Computed values

Q: What does SevenNet-l3i5 (machine-learned potential) give for K₃Ta₂NbO₉ (P4/mmm)?
A: The atomic volume is 13.2 A^3/atom.

Task: estimate the SevenNet-l3i5 (machine-learned potential) result for Pb₃SSeTe (P3m1).
Answer: atomic volume 30.7 A^3/atom

Task: estimate the PBEsol result for InAl₂PAs₂ (I4̄m2) (P = 2 GPa).
Answer: atomic volume 23.0 A^3/atom

Q: What does PBE give for ScIn2AlO6 (R3)?
A: The atomic volume is 11.7 A^3/atom.

Q: What does LDA give for BN (P6̄m2)?
A: The atomic volume is 8.6 A^3/atom.
In experiments on BN (F-43m), the volume is 5.91 Å³/atom (diffraction).

Task: estimate the PBE result for Ge₃SiO₈ (P2) (+4.5% uniaxial deformation along [100]).
Answer: atomic volume 9.3 A^3/atom

Q: What does PBE give for HfTiO₄ (F4̄3m)?
A: The atomic volume is 27.4 A^3/atom.

Q: What does PET-MAD-S 1.6 (machine-learned potential) give for Rb₂Pd₃Se₄ (Fddd) (-1% uniaxial deformation along [010])?
A: The atomic volume is 27.2 A^3/atom.

Q: What does PBE give for tetragonal PbTiO3 (P4mm) (+1.2% biaxial strain in the (100) plane)?
A: The atomic volume is 14.3 A^3/atom.
In experiments on unstrained PbTiO3 (P4mm), the volume is 12.63 Å³/atom (diffraction).

Task: estimate the AM05 result for CsLuSn₂O₆ (Amm2) (P = 1.5 GPa).
Answer: atomic volume 14.0 A^3/atom

Q: What does PBE give for BaSrTi₂O₆ (Imm2)?
A: The atomic volume is 12.9 A^3/atom.

Q: What does rSCAN give for KSr₂AsI₂ (P6̄m2)?
A: The atomic volume is 38.4 A^3/atom.

Task: estimate the r²SCAN result for Y₃Sc₂BN₆ (P2/m).
Answer: atomic volume 12.7 A^3/atom

Task: estimate the PBE result for alpha-GeTe (R3m) (-0.8% biaxial strain in the (10-10) plane).
Answer: atomic volume 28.6 A^3/atom
Experiment gives unstrained GeTe (Fm-3m) a volume of 27.27 Å³/atom (diffraction).

Q: What does PBEsol give for CuFeSe₂ (P4̄2m)?
A: The atomic volume is 19.0 A^3/atom.
In experiments on CuFeSe2 (P-42c), the volume is 21.12 Å³/atom (diffraction).

Q: What does r²SCAN give for MgHgS₂ (R3m)?
A: The atomic volume is 24.3 A^3/atom.

Task: estimate the r2SCAN+D3(BJ) result for MoSTe (R3m) (-1.6% biaxial strain parallel to (0001)).
Answer: atomic volume 20.8 A^3/atom

Task: estimate the PBEsol result for NaCoF₄ (Cmmm).
Answer: atomic volume 12.8 A^3/atom

Task: estimate the PET-OMat-S (machine-learned potential) result for Cu2PbPAs (P4mm) (at 6 GPa).
Answer: atomic volume 19.3 A^3/atom

Q: What does MACE-MPA-0 (machine-learned potential) give for orthorhombic NiGe (-3% biaxial strain parallel to (010))?
A: The atomic volume is 13.5 A^3/atom.
As measured, unstrained NiGe (Pnma) has a volume of 13.40 Å³/atom (diffraction).

Q: What does PBEsol give for Pr₂O₃ (P3̄m1)?
A: The atomic volume is 14.5 A^3/atom.
In the lab, Pr2O3 (P321) shows a volume of 15.40 Å³/atom (diffraction).

Q: What does PBEsol give for K₂WO₄ (C2/m) (P = 6 GPa)?
A: The atomic volume is 15.6 A^3/atom.
In experiments on K2WO4 (C2/m) at ambient pressure, the volume is 18.36 Å³/atom (diffraction).

Task: estimate the PBE result for CaZrO₃ (Cm) (-1.6% biaxial strain parallel to (010)).
Answer: atomic volume 13.2 A^3/atom
Measurements on unstrained CaZrO3 (Pm-3m) find a volume of 12.99 Å³/atom (diffraction).

Q: What does PBEsol give for Sc₂AlGaO₆ (R3)?
A: The atomic volume is 10.3 A^3/atom.

Task: estimate the PBE result for Nb₄AsP₃ (C2).
Answer: atomic volume 16.4 A^3/atom

Q: What does PET-OMAD-S (machine-learned potential) give for WCrO6 (P21)?
A: The atomic volume is 13.0 A^3/atom.

Task: estimate the PBE+D3 result for simple cubic Bi.
Answer: atomic volume 34.7 A^3/atom
Experimentally, Bi (R-3m) has a volume of 35.38 Å³/atom (diffraction).

Q: What does MACE-MPA-0+D3(BJ) (machine-learned potential) give for InGaP₂ (Pmn2₁) (-1% uniaxial deformation along [100])?
A: The atomic volume is 22.9 A^3/atom.

Task: estimate the PBEsol result for NdOBr (Cmme).
Answer: atomic volume 19.7 A^3/atom
Experimentally, NdOBr (P4/nmm) has a volume of 20.49 Å³/atom (diffraction).

Task: estimate the PET-OMAD-S (machine-learned potential) result for LiOsCa₂O₆ (Fm3̄m) (P = 12 GPa).
Answer: atomic volume 10.1 A^3/atom

Task: estimate the SCC-DFTB (tight binding) result for R8 Si (R3̄) (-1% biaxial strain parallel to (0001)).
Answer: atomic volume 17.9 A^3/atom
In experiments on unstrained Si (Fd-3m), the volume is 20.02 Å³/atom (diffraction).

Task: estimate the PBEsol result for ZrTiO₄ (Pc).
Answer: atomic volume 10.8 A^3/atom